Calculated properties

compound & symmetry & system & theory & remark & result & experiment \\
\hline
Zr$_4$C$_3$N & Pm$\bar{3}$m & - & r²SCAN & - & shear modulus 184 GPa; modulus of elasticity 440 GPa & - \\
MgNi4Al2Sn & P4/mmm & - & r²SCAN & - & E$_{form}$ -0.44 eV per atom & - \\
inverse perovskite La$_3$SnN & - & - & GGA-PBE & - & density 6.82 g/cm^3; formation energy with respect to competing phases -100 meV per atom; crystal binding energy relative to isolated atoms 5.22 eV per atom; density of states at the Fermi level 0.67 per eV per atom & - \\
NiMn$_2$Fe$_2$Se$_5$ & C2 & - & r²SCAN & - & E$_{form}$ -0.53 eV per atom & - \\
Dy$_3$HgC & Pm$\bar{3}$m & - & r2SCAN+rVV10 & - & E$_{form}$ -0.53 eV per atom & - \\
MnSbF8 & Cc & - & r2SCAN+U+rVV10 & - & largest local moment 3.15 μ_B; saturation magnetization 0.00 T; magnetic energy difference ΔE = E$_{other}$ − E$_{FM}$ (lowest-energy other order) -1 meV per magnetic atom & - \\
RbCr2F6 & P212121 & - & r2SCAN+U & - & mean atomic volume 17.1 Å3/atom & - \\
NaSrLuCl$_6$ & P$\bar{3}$1c & - & GGA-PBE & - & mean atomic volume 29.4 Å3/atom & - \\
ZrBe$_5$ & P6/mmm & - & r²SCAN & - & density 3.63 g/cm^3; formation energy with respect to competing phases -24 meV per atom; crystal binding energy relative to isolated atoms 4.38 eV per atom; density of states at the Fermi level 0.27 per eV per atom & density 3.598 g/cm³ (X-ray density) \\
Fr2NaSbCl6 & Fm-3m & - & HSEsol & - & calculated smallest valence-to-conduction band separation at the same k-point 4.00 eV; bandgap calculated with spin–orbit coupling (SOC) 3.72 eV; density 4.28 g/cm^3; formation energy with respect to competing phases -1 meV per atom & - \\
Tl$_2$Mo$_6$Te$_3$S$_3$ & P$\bar{6}$2m & non-spin-polarized & r²SCAN & - & mean atomic volume 24.4 Å3/atom & - \\
TlAuF$_6$ & P4$_1$2$_1$2 & - & r2SCAN+rVV10 & - & magnetic moment 0.00 μB/atom & - \\
Cd$_3$AsAt$_3$ & Amm2 & - & the RPA on the volume (on PBEsol's orbitals) & - & RPA atomic volume 38.00 Å3/atom & - \\
barium sulfate & Cmcm & - & GGA-PBE & - & density 3.69 g/cm^3; formation energy with respect to competing phases 12 meV per atom; crystal binding energy relative to isolated atoms 5.13 eV per atom & BaSO4 (Pnma): cohesive energy 2929 kJ/mol (298.15 K, enthalpy of atomisation at 298 K); BaSO4 (barite, Pnma): density 4.5 g/cm³ (pure) \\
Li$_2$AlB$_2$F$_2$ & R3m & - & GGA-PBE & - & density 2.49 g/cm^3; formation energy with respect to competing phases 281 meV per atom; crystal binding energy relative to isolated atoms 4.50 eV per atom; density of states at the Fermi level 0.12 per eV per atom & - \\
Tl$_2$TcI$_6$ & Fm$\bar{3}$m & - & r2SCAN+rVV10 & - & mean atomic volume 37.3 Å3/atom & - \\
beta-calcium nitride & - & - & r2SCAN+rVV10 & - & E$_{form}$ -0.98 eV per atom & Ca3N2 (Ia-3): formation enthalpy -103.2 kcal/mol \\
PaURu$_2$ & F$\bar{4}$3m & - & GGA-PBE & - & magnetic moment 0.00 μB/atom & - \\
KSbSe$_2$ & Pm & - & r2SCAN+rVV10 & - & magnetic moment 0.00 μB/atom & - \\
BaNiP & P6$_3$/mmc & - & r²SCAN & - & compression modulus 74 GPa & - \\
Li$_2$C$_8$(CO$_3$) & P$\bar{6}$ & - & r2SCAN+rVV10 & - & mean atomic volume 9.6 Å3/atom & - \\
CeMg$_8$Zr & P$\bar{6}$m2 & - & GGA-PBE & - & mean atomic volume 23.2 Å3/atom & - \\
BaNi4O8 & P-3m1 & - & r2SCAN+U & - & density 4.85 g/cm^3 & - \\
iron(III) tantalate & I4$_1$md & - & a study of an altermagnet's splitting in HSE06 (with r2SCAN+rVV10's k-mesh correction) & from a coarse k-mesh & HSE06-calculated average altermagnetic (AM) splitting of opposite-spin bands 0.131 eV & - \\
GdGa$_2$ & P4$_2$/mmc & - & r²SCAN & - & E$_{form}$ -0.74 eV per atom & GdGa2 (P6/mmm): formation enthalpy -218.4 kJ/mol, or -0.7545 eV/atom (high-temperature direct synthesis calorimetry) \\
SrRuH$_3$ & Pm$\bar{3}$m & - & r²SCAN & - & relative mass loss Δm/m$_0$ for the first H$_2$ release step 1.58 % & - \\
antifluorite dipotassium oxide & Fm$\bar{3}$m & - & HSE & - & calculated energy gap 3.15 eV & - \\
BePtTe$_3$ & R$\bar{3}$ & - & r2SCAN+rVV10 & - & mean atomic volume 25.6 Å3/atom & - \\
Li$_2$CoO$_3$ & C2/m & - & r2SCAN+U+rVV10 & - & density 4.25 g/cm^3; formation energy with respect to competing phases -11 meV per atom & - \\
Cs$_2$KCd$_3$ & P6$_3$/mmc & - & r²SCAN & - & mean atomic volume 46.0 Å3/atom & - \\
TiMoN$_2$ & R3m & - & a learned potential, which relaxed it where DFT didn't & - & MLFF-relaxed volume 9.68 Å3/atom; formation energy from geometry optimization with a machine learning interatomic potential alone -0.976 eV per atom; energy above hull after MLIP-only relaxation 146 meV per atom & - \\
LuTeI & R3m & - & HSE & - & calculated smallest valence-to-conduction band separation at the same k-point 3.17 eV & - \\